Simulation summary

- Nb2O5 in P2/m, -3% uniaxial strain along [010]: GGA-PBEsol theoretical band gap 1.87 eV; vs measured: unstrained Nb2O5 (monoclinic, P2/m): band gap 3.1 eV (powder, diffuse reflectance spectroscopy)
- trigonal GeSn2C3 in #156: rev-vdW-DF2 theoretical band gap 0.00 eV
- orthorhombic Zr3HfO8 in #25, ε_biax = +0.8% in the (100) plane: GGA-PBEsol theoretical band gap 4.09 eV
- Mo3Sb7 in Im-3m, +1.5% uniaxial strain along [111], other dimensions held: TPSS theoretical band gap 0.00 eV
- rhombohedral cadmium chloride in #166: GW (G0W0 from PBE) theoretical band gap 5.38 eV; vs measured: band gap 6.4 eV (single crystal, near-normal-incidence reflectance)
- tetragonal magnesium fluorosilicate in #123: HSE06@PBE theoretical band gap 3.83 eV
- WMoTe4 in C2/m, +1.6% uniaxial strain along [001], other dimensions held: GGA-PBE theoretical band gap 0.91 eV
- tetragonal Ga5In5CoLa2 in #119, ε_biax = -0.5% in the (100) plane: r²SCAN theoretical band gap 0.00 eV
- orthorhombic Zn2MgO3 in #36, [010] axis strained uniaxially by -1%: GGA-PBEsol theoretical band gap 1.43 eV; vs measured: Zn2MgO3 (alloy, P63mc): band gap 3.99 eV (film, optical transmission)
- tetragonal Nb2TaP3 in #139, at a pressure of 12 GPa: GGA-PBEsol theoretical band gap 0.00 eV
- CdBe3F8 in C2/m: GW (G0W0 from PBEsol) theoretical band gap 8.95 eV
- cubic Ni2MgO4 in #227, nonmagnetic calculation: HSE theoretical band gap 0.00 eV